Calculated properties

crystal; space group; case; functional; remark; result; experimental value
MgH2TeO5; #15; -; SevenNet-l3i5 (machine-learned potential); without LO-TO splitting; highest-frequency Γ mode without LO–TO splitting 3157 cm^-1; -
VSe; #63; -; SevenNet-l3i5 (machine-learned potential); doubtful: it relaxed to a cell whose proportions differ from the given one's by over 8%; mean atomic volume 17.8 Å³/atom; VSe (P63/mmc): volume 16.59 Å³/atom (diffraction)
WTa; #67; -; DFT-PBE; -; "lattice parameter a 3.236 Å; unit-cell edge length b 4.629 Å; lattice parameter c 9.126 Å; ρ 17.73 g/cm³; average nearest-neighbor distance ⟨dNN⟩ 2.754 Å"; -
GaS; -; sheet; DFT-r2SCAN; without LO-TO splitting; highest-frequency Γ mode without LO–TO splitting 365 cm^-1; -